We ran PBEsol on orthorhombic In3GaNAs3 (Pmm2) and found that its volume is 23 Å3/atom.
We ran PBEsol on trigonal CuIn (P3m1) and found that its volume is 18 Å3/atom.
When tetragonal Ba2ScNbO6 (P4/mmm) is calculated with PBEsol, the volume is 14 Å3/atom.
We ran SevenNet-l3i5 (machine-learned potential) on cubic Sr4Te3Se (Pm-3m) and found that its volume is 36 Å3/atom.
When tetragonal BaCaTi2O6 (P4/mmm) (-2% uniaxial strain parallel to [001]) is calculated with PBEsol, the volume is 12 Å3/atom.
We ran PET-OMat-S (machine-learned potential) on hexagonal HfZr (P-6m2) and found that its volume is 23 Å3/atom.
We ran PBEsol on tetragonal Sr2ZrSnO6 (I4/m) (+0.8% uniaxial strain parallel to [001]) and found that its volume is 14 Å3/atom.
When alpha-SnO (P4/nmm) (+1% biaxial strain in the (001) plane) is calculated with vdW-DF (remark: doubtful: it relaxed to a cell whose proportions differ from the given one's by over 8%), the volume is 21 Å3/atom. In experiments on unstrained SnO (P4/nmm), the volume is 17.48 Å³/atom (diffraction).